In experiments on Pt3Mn (Pm-3m), the volume is 14.80 Å³/atom (diffraction). PBE predicts that L12 Pt₃Mn has a cell volume per atom of 15.1 A^3/atom. SevenNet-0+D3(BJ) (machine-learned potential) gives HfTi₃O₈ (space group P2/m) ((100) plane strained biaxially by -1%) a cell volume per atom of 10.9 A^3/atom. PBE gives TaNbO5 (space group I4mm) (at 6 GPa) a cell volume per atom of 18.4 A^3/atom. Experiment gives TaSnS2 (P63/mmc) a volume of 20.49 Å³/atom (diffraction). PBE gives TaSnS₂ (space group P6₃/mmc) a cell volume per atom of 21.3 A^3/atom. PBE+D3(BJ) predicts that TiPtTe₄ (space group P2/m) has a cell volume per atom of 25.5 A^3/atom. PBE+U gives In₆Cr₂SnO₈ (space group Immm) a cell volume per atom of 17.5 A^3/atom. PBE predicts that Ge₃Si₃N₈ (space group Pm) has a cell volume per atom of 11.7 A^3/atom. PBEsol gives Co3Pt2Cu3Al8 (space group Pmm2) (+2.4% biaxial strain in the (001) plane) a cell volume per atom of 12.8 A^3/atom. PBE predicts that H4MgO2BrCl (space group Cm) has a cell volume per atom of 14.8 A^3/atom. PBE predicts that WMoN₂ (space group Imm2) has a cell volume per atom of 10.3 A^3/atom. PET-MAD-S 1.6+D3(BJ) (machine-learned potential) predicts that zinc oxide (space group P6₃mc) has a cell volume per atom of 11.7 A^3/atom. PBE predicts that BaMnS3 (space group P63/mmc) has a cell volume per atom of 22.4 A^3/atom. PBE gives AlB₅N₆ (space group P3m1) a cell volume per atom of 6.7 A^3/atom. Experimentally, Al (Fm-3m) has a volume of 16.41 Å³/atom (diffraction). LDA gives aluminum (space group Fm-3m) (starting from the I4/mmm structure) a cell volume per atom of 15.6 A^3/atom. LDA gives Mo2SSe2Te (space group P3m1) (+0.5% biaxial strain in the (0001) plane) a cell volume per atom of 20.2 A^3/atom. PW91 predicts that PdIrGe (space group P6₃/mmc) has a cell volume per atom of 15.0 A^3/atom. In the lab, unstrained Ni3Fe (Pm-3m) shows a volume of 11.14 Å³/atom (diffraction). PBEsol gives Ni₃Fe (space group R-3m) (uniaxially strained by -1.2% along [0001]) a cell volume per atom of 10.5 A^3/atom. In the lab, SrZrO3 (Pnma) shows a volume of 13.79 Å³/atom (diffraction). rigid-ion Morse (force field) gives tetragonal SrZrO3 (space group I4/mcm) a cell volume per atom of 14.1 A^3/atom. Measurements on BP (F-43m) find a volume of 11.77 Å³/atom (diffraction). PBE+D3(BJ) gives boron phosphide (space group P-6m2) a cell volume per atom of 10.0 A^3/atom. r2SCAN gives NaZn2BO3F2 (space group R32) (at 5 GPa) a cell volume per atom of 11.3 A^3/atom. SevenNet-0 (machine-learned potential) predicts that LiNiP₂O₇ (space group C2) ((100) plane strained biaxially by +1.6%) has a cell volume per atom of 11.2 A^3/atom. LDA gives GaAlAsBi (space group R3m) ((11-20) plane strained biaxially by +1%) a cell volume per atom of 26.8 A^3/atom. PBE predicts that Mg₂Cd₂Zn₃O₇ (space group R3m) ((0001) plane strained biaxially by -2.4%) has a cell volume per atom of 13.1 A^3/atom. MS2 predicts that Cd₄S₂SeTe (space group Cm) ((001) plane strained biaxially by -3%) has a cell volume per atom of 27.6 A^3/atom.